[DFT-PBEsol] hexagonal Au3Zn (P63/mmc): intrinsic resistivity at 300 K = 9.1 uOhm cm
[DFT-r2SCAN] orthorhombic tungsten phosphide, -1% uniaxial strain parallel to [100]: intrinsic resistivity at 300 K = 39.0 uOhm cm [experiment: unstrained WP (orthorhombic MnP-type (B31), Pnma): resistivity 40 μΩ cm (single crystal, 295 K, four-probe resistivity)]
[DFT-r2SCAN] orthorhombic Ti3HfC2N2 (Cmmm): intrinsic resistivity at 300 K = 20.4 uOhm cm
[DFT-PBEsol] orthorhombic TiRh (Cmcm), in the VRh lattice: intrinsic resistivity at 300 K = 25.4 uOhm cm
[DFT-PBEsol] CaLaAuCu (P3m1): intrinsic resistivity at 300 K = 53.2 uOhm cm
[DFT-PBEsol] InAuNiSn (P3m1): intrinsic resistivity at 300 K = 8.3 uOhm cm
[DFT-PBEsol] trigonal BaScPd2Ga2 (P-3m1), in the BaYPd2Ga2 lattice: intrinsic resistivity at 300 K = 51.2 uOhm cm
[DFT-PBEsol] tetragonal MoCuZn (P4mm): intrinsic resistivity at 300 K = 14.3 uOhm cm
[DFT-PBEsol] Ru2PtNi (Cmmm): intrinsic resistivity at 300 K = 13.6 uOhm cm
[DFT-PBEsol] orthorhombic ZrNbB4 (Pmma), 2/2 superlattice: intrinsic resistivity at 300 K = 12.0 uOhm cm
[DFT-PBEsol] rhombohedral Ti2CAs (R3m): intrinsic resistivity at 300 K = 24.9 uOhm cm
[DFT-r2SCAN] HfCu2In (Fm-3m) (remark: doubtful: two programs disagree under PBEsol): intrinsic resistivity at 300 K = 12.8 uOhm cm
[DFT-PBEsol] hexagonal Mg2ZrZn6 (P6/mmm): intrinsic resistivity at 300 K = 23.7 uOhm cm
[DFT-PBEsol] hexagonal Hf4InSnN2 (P-6m2): intrinsic resistivity at 300 K = 22.1 uOhm cm
[DFT-r2SCAN] orthorhombic ordered Mo0.375W0.625 (Pmm2), in the Nb3W5 lattice: intrinsic resistivity at 300 K = 18.2 uOhm cm
[DFT-r2SCAN] Zr4C3O (Cmmm), on the lattice of Ti4C3O: intrinsic resistivity at 300 K = 8.7 uOhm cm
[DFT-PBEsol] Nb3Mo3NiAl (Pmm2) (remark: doubtful): intrinsic resistivity at 300 K = 131.2 uOhm cm
[DFT-PBEsol] AuNiSb (F-43m): intrinsic resistivity at 300 K = 11.8 uOhm cm
[DFT-r2SCAN] tetragonal Hf3ZrCN3 (P4/mmm): intrinsic resistivity at 300 K = 18.6 uOhm cm
[DFT-r2SCAN] cubic MgSc2Ag (Fm-3m): intrinsic resistivity at 300 K = 30.0 uOhm cm
[DFT-r2SCAN] tetragonal WNi3Zn2 (P4/mmm): intrinsic resistivity at 300 K = 12.1 uOhm cm
[DFT-PBEsol] TaV2W2Mo (Amm2): intrinsic resistivity at 300 K = 8.8 uOhm cm
[DFT-PBEsol] hexagonal VNbC2 (P-6m2): intrinsic resistivity at 300 K = 24.6 uOhm cm
[DFT-PBEsol] tetragonal ZrTa5Pt2 (P-4m2): intrinsic resistivity at 300 K = 106.7 uOhm cm